DFT results

Task: estimate the r2SCAN+rVV10 result for pyrite-type SiP₂ [Pa-3].
Answer: formation energy from the elements -0.17 eV/atom

Task: estimate the r2SCAN+rVV10 result for Cs₂AgCuCl₅ [P4/mmm].
Answer: mean atomic volume 28.7 A^3/atom

Task: estimate the LAK result for NaBeP [P-6m2].
Answer: magnetization M 0.00 μB/atom

Q: What does r²SCAN give for Li₃B₂O₄F [C2/c]?
A: The mean atomic volume is 8.6 A^3/atom.

Q: What does r2SCAN+rVV10 with independent particles and HSE06's gap, at 589 nm give for KTlCl₂ [P4/mmm] (gap: HSE06, wavelength: 589, thickness: 500)?
A: The n(589 nm) is 1.92 and the optical birefringence at 589 nm is 0.004.

Measurements on BiCdO2I (alloy, I4/mmm) find a band gap of 2.52 eV (nanostructure, optical absorption edge).
Q: What does G0W0 with spin-orbit coupling give for BiCdO₂I [Amm2]?
A: The calculated bandgap energy is 2.78 eV.

Task: estimate the r2SCAN+rVV10 result for Cs₂TaBr₆ [Fm-3m].
Answer: maximum on-site magnetic moment 0.62 μB, magnetic polarization J 0.04 T and energy advantage of parallel spin alignment over the best alternative arrangement 4 meV per magnetic atom

Q: What does HSE give for Mg₂Al₂Te₂S₃ [Imm2]?
A: The calculated smallest direct band-gap energy E_g,dir is 2.84 eV.

Q: What does r²SCAN give for Hf₃Pb [R3m]?
A: The magnetization M is 0.00 μB/atom.

Task: estimate the r2SCAN+D4 result for CuSi₂O₅ [Imm2].
Answer: magnetization M 0.00 μB/atom

Q: What does r2SCAN+U give for KNa₂MnF₆ [P-1]?
A: The mean atomic volume is 13.5 A^3/atom.

Task: estimate the r2SCAN+rVV10 result for HfBe₄C₃ [P-3m1].
Answer: shear modulus of elasticity 155.9 GPa and E 372 GPa

Q: What does PET-OMat, harmonic (on a structure that the potential relaxed and DFT didn't) give for U₂W [P6/mmm]?
A: The minimum optical mode frequency at Γ from a machine-learning force field (MLFF, imaginary modes negative) is 22 1/cm, the highest zone-centre mode wavenumber from an ML force field neglecting LO/TO splitting is 151 1/cm, the lowest phonon frequency at cell-doubling wavevectors from a machine-learning potential (negative if imaginary) is 30 1/cm, the wavenumber of the largest imaginary mode from a machine-learned force field (written as negative, 0 if absent) is 0 1/cm, the upper limit of the phonon spectrum predicted by an ML potential is 187 1/cm and the average vibrational frequency calculated with a machine-learned force field is 110 1/cm.

Task: estimate the r2SCAN+D4 result for SbSCl₉ [C2/m].
Answer: formation energy from the elements -0.67 eV/atom

Task: estimate the r²SCAN result for Sr₃NiFeO₇ [I4mm].
Answer: mean atomic volume 12.1 A^3/atom

Task: estimate the GGA-PBE result for Gd₆BSb₂ [P-62m].
Answer: mean atomic volume 26.8 A^3/atom